{"compound": "hexagonal Bi2Si3O9", "space_group": "P6_3/m, No. 176", "system": "vanadium replacing Bi, 1 out of 4", "method": "PBEsol", "net spin moment of the cell [μB]": 1.999, "largest spin moment on one atom [μB]": 1.810}
{"compound": "Mg2Sc2Pt3", "space_group": "R-3m", "system": "neutral Pt-on-Sc antisite, 49-atom cell", "method": "HSE12s", "density of states within about 0.4 eV of the Fermi level [states/eV per atom]": 0.393}
{"compound": "tetragonal PdMgSrGe2", "space_group": "I-4m2, No. 119", "system": "(100) face, d_slab = 6.4 Å", "method": "HSE06", "remark": "doubtful: it includes the strain energy of another functional's geometry", "surface energy [J/m²]": 1.04}
{"compound": "monoclinic Ba5Sb4", "space_group": "P2_1/c, No. 14", "system": "Pb replacing Sb (PbSb) (7-fold site), 1 out of 16", "method": "PBEsol+D3(BJ)", "remark": "doubtful: the moment doesn't fit the electron count, so bands are partly filled on this k-mesh", "net spin moment of the cell [μB]": 0.751, "largest spin moment on one atom [μB]": 0.393}
{"compound": "hexagonal ZnAuNb4C2", "space_group": "P-6m2, No. 187", "system": "neutral vacant Nb site (VNb) (site 2 of 2), 32-atom simulation cell", "method": "PBEsol", "density of states within about 0.4 eV of the Fermi level [states/eV per atom]": 0.542}
{"compound": "monoclinic ordered GaP0.75Sb0.25", "space_group": "Cm, No. 8", "system": "(010) face, d_slab = 7.9 Å", "method": "vdW-DF3-opt1", "remark": "doubtful: it includes the strain energy of another functional's geometry", "surface energy [J/m²]": 0.77}
{"compound": "anatase TiO2", "space_group": "I41/amd", "lab value": "band gap 3.2 eV (anatase, bulk value)", "method": "DD-PBE0", "theoretical widest gap near the Fermi level [eV]": 3.592, "theoretical gap between filled and empty levels [eV]": 3.592}
{"compound": "Cu2ZnGeS2Te2", "space_group": "Fmm2", "method": "HSE06", "density of states within about 0.4 eV of the Fermi level [states/eV per atom]": 0.031}
{"compound": "orthorhombic MnCrO4", "space_group": "Cmcm, No. 63", "method": "PBEsol", "remark": "not the ground state; doubtful: the moment doesn't fit the electron count, so bands are partly filled on this k-mesh", "largest spin moment on one atom [μB]": 3.580}
{"compound": "orthorhombic LaBaSi2", "space_group": "Cmcm, No. 63", "method": "HSE06", "density of states within about 0.4 eV of the Fermi level [states/eV per atom]": 0.550}
{"compound": "monoclinic VNbTa3", "space_group": "C2/m, No. 12", "system": "(100) face, d_slab = 13.2 Å", "method": "r2SCAN+SOC", "work function [eV]": 3.68}
{"compound": "tetragonal Fe2Na2OSe2", "space_group": "I4/mmm, No. 139", "method": "PBEsol+DMFT", "largest lasting moment of a d shell in the paramagnet [μB]": 3.504, "largest instantaneous moment of a d shell [μB]": 3.563}
{"compound": "KNa2VSe4", "space_group": "I-42m", "system": "(100) surface, 11.2 Å film", "method": "r2SCAN", "theoretical smallest direct gap [eV]": 1.219}
{"compound": "monoclinic Sc6SiSe3S2", "space_group": "C2/m, No. 12", "method": "PBEsol", "formation energy [eV per atom]": -1.68}
{"compound": "TaRh3", "space_group": "P63/mmc", "system": "(10-10) surface, 9.5 Å film", "method": "HSE06", "remark": "doubtful", "density of states within about 0.2 eV of the Fermi level [states/eV per atom]": 0.556}
{"compound": "tetragonal Ca5Ba4", "space_group": "I4/mmm, No. 139", "system": "La replacing Ba (LaBa), 1 out of 12", "method": "PBEsol", "substitution energy [eV]": 0.52}
{"compound": "rhombohedral CuIrBa2", "space_group": "R3m, No. 160", "system": "neutral vacant Cu site (VCu), 28-atom simulation cell", "method": "optB88-vdW", "density of states within about 0.4 eV of the Fermi level [states/eV per atom]": 0.651}
{"compound": "V4MoIr5", "space_group": "P4/mmm", "system": "(101) surface, 5.4 Å film", "method": "PBEsol", "work function [eV]": 4.63}
{"compound": "trigonal CuAgIrY3Mg3", "space_group": "P3, No. 143", "system": "neutral vacant Mg site (VMg), 27-atom supercell, referenced to the pure elements", "method": "MACE-MPA-0 (machine-learned potential)", "formation energy [eV]": 1.40}
{"compound": "orthorhombic VPbO3Cl", "space_group": "Pnma, No. 62", "system": "neutral native Pb interstitial (Pb_i), 48-atom simulation cell", "lab value": "undoped VPbO3Cl (Pnma): band gap 2.25 eV (powder, diffuse reflectance)", "method": "HSE06", "remark": "doubtful", "theoretical widest gap near the Fermi level [eV]": 2.361}
{"compound": "Ni8Sn2Sb", "space_group": "Immm", "method": "PBEsol", "density of states within about 0.4 eV of the Fermi level [states/eV per atom]": 0.790}
{"compound": "NiCo2TaSi5", "system": "thin film exposing the (11-20) face, ~8 Å thick, indexed on the ordered crystal's axes, outermost Co replaced by Pt", "method": "N12", "work function [eV]": 4.41}
{"compound": "monoclinic Sc5SeS5", "space_group": "C2/m, No. 12", "method": "PBEsol", "theoretical band gap [eV]": 0.00}
{"compound": "trigonal Ni6BSi2", "space_group": "P31m, No. 157", "system": "neutral vacant Ni site (VNi) (12-fold site), 27-atom supercell, referenced to the pure elements", "method": "LDA", "remark": "doubtful: it includes the strain energy of another functional's geometry", "formation energy [eV]": 1.91}
{"compound": "Zn3Hg2Se2Te3", "space_group": "Imm2", "method": "PBEsol", "theoretical band gap [eV]": 0.00}
{"compound": "K2NiF4", "space_group": "I4/mmm", "method": "r2SCAN+rVV10", "remark": "not the ground state", "formation energy [eV per atom]": -2.76}
{"compound": "Sc2GaAl2N5", "space_group": "Imm2", "system": "neutral N interstitial, 50-atom cell", "method": "PBEsol", "net spin moment of the cell [μB]": 1, "largest spin moment on one atom [μB]": 0.185}
{"compound": "Mo2Ta5", "system": "thin film exposing the (0001) face, ≈13-Å-thick layer, film plane {111} in the underlying cubic frame, outermost Ta exchanged for V", "method": "PBEsol", "density of states within about 0.2 eV of the Fermi level [states/eV per atom]": 0.976, "spin polarisation near the Fermi level [%]": 11.71, "largest spin moment on one atom [μB]": 1.421}
{"compound": "monoclinic VAg2BaSe2S2", "space_group": "C2, No. 5", "method": "AM05", "magnetic moment [μB per atom]": 0.13}
{"compound": "rhombohedral W3Ta4", "space_group": "R-3m, No. 166", "system": "Zr replacing Ta (ZrTa) (next to 4 Ta and 4 W), 1 out of 16", "method": "LDA", "density of states within about 0.4 eV of the Fermi level [states/eV per atom]": 0.895}
{"compound": "BaIn2O4", "space_group": "I41/amd", "system": "P substituting for O, 1 in 16", "method": "DD-r2SCANH", "theoretical gap between filled and empty levels [eV]": 1.864, "net spin moment of the cell [μB]": 1, "largest spin moment on one atom [μB]": 0.338}
{"compound": "monoclinic TiHfO", "space_group": "P2/m, No. 10", "method": "PBEsol+DMFT", "largest lasting moment of a d shell in the paramagnet [μB]": 0.067, "largest instantaneous moment of a d shell [μB]": 1.554, "mass enhancement of the quasiparticles": 1.150}